| Formula | Symmetry | Case | Functional | Atomic volume [Å³/atom] | observed |
|---|---|---|---|---|---|
| Sm2MnIr2 | C2/m | - | PET-OMat-S (machine-learned potential) | 21.1 | - |
| ordered Cs0.25Li0.75TaO3 | Im-3 | - | N12 | 11.4 | - |
| C5H3I2N | Fmm2 | -0.75% uniaxial strain along [100] | rVV10 | 15.7 | unstrained C5H3I2N (Fmm2): volume 16.30 Å³/atom (148 K, diffraction) |
| BiMoN3 | Ama2 | - | BEEF-vdW | 16.1 | - |
| Sc6O3N2 | C2/m | - | vdW-DF3-opt2 | 12.2 | - |
| Ta5Mo3N8 | Amm2 | - | HSE06 | 10.2 | - |
| ordered Ge0.125Si0.875 | R-3m | +0.8% biaxial strain parallel to (0001) | vdW-DF3-opt2 | 22.5 | - |
| C20H8S2 | P2_1/c | at 4.5 GPa | HSE06+D3(BJ) | 8.8 | C20H8S2 (P21/c) at ambient pressure: volume 10.75 Å³/atom (173 K, diffraction) |
| MnP-type palladium monogermanide | Pnma | -2.4% biaxial strain parallel to (001) | PBEsol | 15.5 | unstrained PdGe (Pnma): volume 15.75 Å³/atom (diffraction) |
| MgAuP | P63/mmc | - | PBEsol | 17.9 | - |
| MgPb4S5 | R-3m | -1.5% uniaxial strain parallel to [11-20] | r²SCAN | 24.7 | - |
| Ti3Co2Cu2 | I4/mmm | at 3 GPa | PBEsol | 12.6 | - |
| NbNiGe | Pnma | -1% biaxial strain parallel to (001) | r²SCAN | 14.0 | - |
| Sn3HfSSe7 | Cm | - | rVV10 | 26.6 | - |
| BaHfPb2O6 | F-43m | - | HSE06 | 14.7 | - |
| MgIn2Ga | I-4m2 | - | LDA | 21.7 | - |
| LaCuO3 | Pm-3m | at 16 GPa | vdW-DF3-opt2 | 10.6 | LaCuO3 (P4/mmm) at ambient pressure: volume 11.59 Å³/atom (diffraction) |
| BiSbTe3 | R3m | - | r2SCAN+D3(BJ) | 33.9 | - |
| LiHfIrGe | F-43m | - | WC | 15.0 | - |
| AlB2-type zirconium diboride | P6/mmm | -2% uniaxial strain parallel to [1-100] | PBEsol | 9.9 | unstrained ZrB2 (P6/mmm): volume 10.18 Å³/atom (diffraction) |
| Hf3AlP | Cmcm | - | HSE06 | 19.8 | - |
| RuAsSe | P2_1/c | - | PET-OMat-S (machine-learned potential) | 18.0 | - |
| VTi3S4Te4 | P3m1 | - | r2SCAN+rVV10 | 23.4 | - |
| GaInO3 | Cmcm | - | SevenNet-0 (machine-learned potential) | 10.7 | GaInO3 (P63/mmc): volume 11.42 Å³/atom (diffraction) |